Simulation summary

lithium lanthanum iron oxide (LiLa₂FeO₆) (space group R3̄)
functional: DFT-PBEsol
remark: not the ground state
volume: 11.0 Å³/atom

Ba4AgAuO6 (space group Cmcm), at 5 GPa
functional: PET-OMAD-S (machine-learned potential)
volume: 16.9 Å³/atom
experiment: Ba4AgAuO6 (Cmcm) at ambient pressure: volume = 18.22 Å³/atom (diffraction)